r²SCAN+rVV10 gives Ge1 In1 Sb1 Te4 (#160) (under biaxial strain of -2% in the (0001) plane) a softest optical mode frequency at q = 0 (negative if unstable) of 26.71 1/cm.
DFT-PBEsol predicts that the Nb-Ti-Mn compound NbTiMn4 (#216) (in the HfTiMn4 lattice) has a computed band gap of 0.0 eV.
SevenNet-l3i5 (machine-learned potential) gives RbAg2Cl3 (rubidium silver chloride) (#71) a softest optical mode frequency at q = 0 (negative if unstable) of 21.96 1/cm.
hybrid DFT (HSE06) gives La5LuIn2N2 (lanthanum lutetium indium nitride) (#139) a softest optical mode frequency at q = 0 (negative if unstable) of 37.19 1/cm.
SevenNet-0 (machine-learned potential) gives the Pt-Ni-Au compound Pt3Ni2Au (#123) (pressurized to 5 GPa) (remark: without LO-TO splitting) a highest-frequency Γ mode without LO–TO splitting of 228 1/cm.
DFT (LDA) gives Ta3RuV2N6 (P-6) a formation energy from the elements of -1.1 eV per atom.
PBEsol+D3(BJ)-ATM gives digallium pentatelluride (#87) an average volume per atom of 28 Å^3/atom.
hybrid DFT (HSE06) gives K2RbOBr (P4/mmm) a computed band gap of 1.8 eV.
PBEsol+D3(BJ) gives lithium iodide (#186) an average volume per atom of 30 Å^3/atom. In experiments on LiI (Fm-3m), the volume is 27.00 Å³/atom (diffraction).
HISS gives Ba2LaRuO6 (barium lanthanum ruthenium oxide) (#148) (under biaxial strain of -1.5% in the (0001) plane) (remark: not the ground state) a total magnetic moment per atom of 0.3 μ_B/atom.
r²SCAN-L gives the Zr-Cu-Ag compound ZrCuAg2 (#119) (in the ZrAuAg2 lattice) an average DOS within approximately ±0.2 eV of the Fermi level of 0.752 states/eV per atom and an average vF of 3.678 10⁵ m/s.
DFT-PBEsol gives zinc blende beryllium sulfide (-2% [001] uniaxial strain) (remark: without LO-TO splitting) a highest-frequency Γ mode without LO–TO splitting of 585 1/cm.
PET-OMAD-S (machine-learned potential) predicts that the Au-Hg compound Au3Hg2 (#139) (remark: without LO-TO splitting) has a highest-frequency Γ mode without LO–TO splitting of 127 1/cm.
PET-MAD-S 1.6 (machine-learned potential) gives the Ca-Lu-Au compound CaLu2Au3 (#123) a G_VRH of 29.73 GPa, an E_VRH of 78.28 GPa, a c11 of 105.8 GPa, a c12 of 54.39 GPa, a c13 of 51.79 GPa and a c33 of 112.8 GPa.
DFT (r2SCAN) predicts that the Nb-Ta-Mo compound Nb2TaMo (#35) has an average DOS within approximately ±0.2 eV of the Fermi level of 1.006 states/eV per atom, an average vF of 5.055 10⁵ m/s, a directionally averaged bare plasma frequency of 7.413 eV and a ρ0λ averaged over transport directions of 6.044 10⁻¹⁶ Ω m².
DFT (r2SCAN) gives full-Heusler HfCo2Ga (-3% [111] uniaxial strain) (remark: without LO-TO splitting) a highest-frequency Γ mode without LO–TO splitting of 247 1/cm.
GFN1-xTB (tight binding) predicts that C3 Ge4 Pb1 (#156) (in the Ge4SnC3 lattice) has an average DOS within approximately ±0.2 eV of the Fermi level of 0.135 states/eV per atom.
DFT (r2SCAN) predicts that C1 Si5 (#187) (-1% [1-100] uniaxial strain) has an average volume per atom of 17 Å^3/atom.
hybrid DFT (HSE06) predicts that Mg7ZnO8 (magnesium zinc oxide) (#166) has a computed band gap of 5.4 eV.
DFT (r2SCAN) gives SrHg3F8 (strontium mercury fluoride) (#221) (remark: doubtful) a directional harmonic mean hole mass ⟨1/mh*⟩⁻¹ of 4.910 m_0.
PET-OMat-S (machine-learned potential) predicts that Sr2MgS3 (strontium magnesium sulfide) (#164) has a softest optical mode frequency at q = 0 (negative if unstable) of 84.44 1/cm.
DFT (LDA) gives I1 K2 O6 Y1 (#225) (under biaxial strain of +2% in the (001) plane) an average volume per atom of 14 Å^3/atom.
MACE-MPA-0 (machine-learned potential) predicts that CaPd2PSb (I4mm) has a G_VRH of 16.04 GPa, an E_VRH of 45.02 GPa, a c11 of 108.4 GPa, a c12 of 46.35 GPa, a c13 of 73.63 GPa and a c33 of 104.9 GPa.
SevenNet-l3i5 (machine-learned potential) gives Sc4InGaC2 (scandium indium gallium carbide) (#187) a formation energy from the elements of -0.6 eV per atom.
DFT-PBEsol gives As1 O4 Ta1 (#36) a softest optical mode frequency at q = 0 (negative if unstable) of -171.2 1/cm, an average electronic part of the relative permittivity of 5.629 and an isotropically averaged refractive index n(λ → ∞) of 2.373.
rSCAN gives the Ca-Ni-Ga compound CaNi2Ga (#166) a formation energy from the elements of -0.4 eV per atom.
DFT-PBEsol predicts that Al2TeSe4 (I4/m) has a directional harmonic mean hole mass ⟨1/mh*⟩⁻¹ of 0.869 m_0, a G_VRH of 22.03 GPa, an E_VRH of 50.61 GPa, a c11 of 51.61 GPa, a c12 of -4.33 GPa and a c13 of 12.24 GPa.
DFT-PBEsol gives Ge2 Ni6 Si1 (#189) (under biaxial strain of +2% in the (0001) plane) an average DOS within approximately ±0.2 eV of the Fermi level of 0.397 states/eV per atom and a strain energy Es of 1.526 meV/atom.
hybrid DFT (HSE06) gives LaIrGe (lanthanum iridium germanide) (#129) an average volume per atom of 22 Å^3/atom.
DFT (r2SCAN) gives C1 Cr1 N2 Nb2 (#71) (+3% biaxial strain in (010), no Poisson relaxation) a ⟨dNN⟩ of 2.167 angstrom, a distance from niobium to the closest atom in its first coordination shell of 2.167 angstrom and a distance from Nb to its farthest first-shell neighbor of 2.400 angstrom.
DFT-PBEsol gives Cs3RbBr4 (cesium rubidium bromide) (#65) (+2% [001] uniaxial strain) a softest optical mode frequency at q = 0 (negative if unstable) of 24.36 1/cm, an average electronic part of the relative permittivity of 2.633 and an isotropically averaged refractive index n(λ → ∞) of 1.623.
PET-MAD-S 1.6 (machine-learned potential) gives NaRhTe2 (sodium rhodium telluride) (#166) a softest optical mode frequency at q = 0 (negative if unstable) of 98.45 1/cm.